DFT results

Q: What does HSE06@PBE give for a (11-20)-oriented surface of B$_{2}$NP (P3m1) (5.8 Å slab)?
A: The calculated minimum direct band gap is 1.812 eV.

Q: What does DFT-PBE give for a phosphorus-for-oxygen substitution (site 1 of 2) in PbAl$_{2}$SnO$_{6}$ (R3) (x_P = 16.7%)?
A: The lattice constant c is 14.98 Å, the mean distance between the dopant and its 3 nearest neighbours is 2.543 Å and the relative change in volume per atom is 16.16 %.

Q: What does DFT-PBEsol give for BaPbAlTaO$_{6}$ (F-43m)?
A: The compression modulus is 182 GPa.

Task: estimate the SCAN result for an indium-for-silicon substitution in NbSiAs (P4/nmm) (1 of 8 replaced) (remark: doubtful: it includes the strain energy of another functional's geometry).
Answer: substitution energy 1.81 eV

Task: estimate the DFT-r2SCAN result for the (0001) surface of alpha-quartz SiO2 (P3221) (5.5 Å film).
Answer: surface energy 2.58 J m⁻²
Measurements on SiO2 (quartz, P3121) find a mean surface energy of 0.78 J/m² (powder).

Q: What does DFT (LDA) give for a (11-20)-oriented surface of Li$_{3}$Sb (trilithium antimonide) (P6$_{3}$/mmc) (9.1 Å slab)?
A: The electron affinity χ is 3.49 eV.
Experimentally, Li3Sb (hexagonal, P63/mmc) has an electron affinity of 2.9 eV (n-type).

Q: What does PBE+D3(BJ) give for a cadmium-for-gallium substitution in 2H-gallium monosulfide (-2.25% (0001) epitaxial strain, dopant fraction 1/16)?
A: The a-axis lattice constant is 3.506 Å, the mean distance between the dopant and its 4 nearest neighbours is 2.500 Å and the relative change in volume per atom is -0.839 %.

Q: What does HSEsol give for a sheet of Sb2Se3 (Pnma) (2 layers)?
A: The VBM depth below vacuum is 5.41 eV.
Experimentally, Sb2Se3 (orthorhombic, Pbnm setting, Pnma) has an ionisation energy of 5.13 eV ((100) face, XPS valence band edge and secondary electron cut-off).

Q: What does DFT-PBE give for gamma-trisilicon tetranitride (remark: doubtful)?
A: The enthalpy of formation is -0.95 eV atom⁻¹.
Experiment gives it a formation enthalpy of -776 kJ/mol (powder, oxide melt drop solution calorimetry).

Q: What does WC give for a (001)-cut slab of AuAl (approximately 12 Å thick)?
A: The work function φ is 4.34 eV.

Q: What does DFT (LDA) give for a sheet of W2MoS3Se3 (Cm) (2 layers) (remark: doubtful)?
A: The electron affinity χ is 4.47 eV.

Task: estimate the DFT-PBEsol result for a (11-20)-oriented surface of RhCo (P-6m2) (3.9 Å slab) (remark: doubtful).
Answer: average DOS within approximately ±0.2 eV of the Fermi level 1.441 states/eV per atom and electron spin polarization in an energy window around E$_{F}$ -13.94 %

Task: estimate the SevenNet-0 (machine-learned potential) result for a (001)-oriented surface of AlTaO$_{4}$ (aluminium tantalate) (C2/m) (12.4 Å slab).
Answer: surface energy 0.68 J m⁻²

Q: What does optB88-vdW give for an arsenic-for-sulfur substitution (site 1 of 3) in Na$_{2}$Cu$_{4}$S$_{3}$ (C2/m) (x_As = 16.7%)?
A: The calculated ε(lowest unoccupied) − ε(highest occupied) is 0.000 eV.

Q: What does DFT-PBEsol give for Sn2Si7Ge (Cm)?
A: The enthalpy of formation is 0.08 eV atom⁻¹.

Task: estimate the DFT-r2SCAN result for the (010) surface of GaAl2Sb3 (Imm2) (19.6 Å film).
Answer: calculated bandgap energy 0.87 eV